Simulation summary

Crystal	Case	measured	Theory	Result
Nb	under 8 GPa pressure	Nb (Im-3m) at ambient pressure: volume 17.98 Å³/atom (diffraction)	MEAM (force field)	average volume per atom 17.3 A^3/atom
pyrite-type HInO$_2$	starting from the P213 structure	-	SevenNet-l3i5 (machine-learned potential)	relative energy vs. the Pmn21 polymorph 44.20 meV per atom